Calculated properties

Task: estimate the DFT-PBE result for Ag2In in P6_3/mmc (under 5 GPa pressure).
Answer: density of states within about 0.2 eV of the Fermi level 0.232 states/eV per atom

Task: estimate the DFT (LDA) result for ordered AlP0.25As0.75 in Pc (lattice parameters set to Ga4PAs3 values).
Answer: hole mass (harmonic mean over directions) 0.257 m_e

As measured, Ag2S (P21/c) has a volume of 18.93 Å³/atom (diffraction).
Task: estimate the MACE-MPA-0+D3(BJ) (machine-learned potential) result for silver(I) sulfide in Cmcm (initial space group Cmcm) (remark: doubtful: it relaxed to a cell whose proportions differ from the given one's by over 8%).
Answer: volume 19.1 Å³ per atom

Task: estimate the RPBE result for NbRu2Pt in Fm-3m (remark: without LO-TO splitting).
Answer: highest zone-center phonon frequency 137 cm⁻¹

Q: What does DFT-PBEsol give for Ag3Sn in I4/mmm (remark: doubtful)?
A: The density of states within about 0.2 eV of the Fermi level is 0.244 states/eV per atom and the mean Fermi velocity is 9.808 10⁵ m/s.

Task: estimate the rev-vdW-DF2 result for RhCo in P-6m2 ((0001) in-plane biaxial strain of +1%).
Answer: net magnetic moment 1.20 μB per atom

Task: estimate the revPBE result for HfTi6N7 in C2/m (-1.6% uniaxial strain along [001]).
Answer: density of states within about 0.4 eV of the Fermi level 0.401 states/eV per atom

Task: estimate the GW (G0W0@PBE) result for GaAl2As3 in P3m1.
Answer: calculated band gap 1.68 eV

Q: What does MACE-MPA-0 (machine-learned potential) give for SnHf5N8 in R-3m?
A: The shear modulus (Hill average) is 72.27 GPa, the Young's modulus (Hill average) is 190.7 GPa, the elastic constant C11 is 295.9 GPa, the elastic constant C12 is 135.9 GPa, the elastic constant C13 is 113.4 GPa and the elastic constant C33 is 268.1 GPa.

Q: What does DFT-PBE give for LiNbWO6 in R3?
A: The formation energy is -2.37 eV per atom.

Task: estimate the MACE-MPA-0 (machine-learned potential) result for GePbCSn in Pmm2 (remark: doubtful: it relaxed to a cell whose proportions differ from the given one's by over 8%).
Answer: volume 23.6 Å³ per atom

Task: estimate the DFT-PBEsol result for wurtzite boron nitride ([11-20] axis strained uniaxially by -3%).
Answer: energy relative to the unstrained cell 16.41 meV/atom and uniaxial stress, positive in tension -30.26 GPa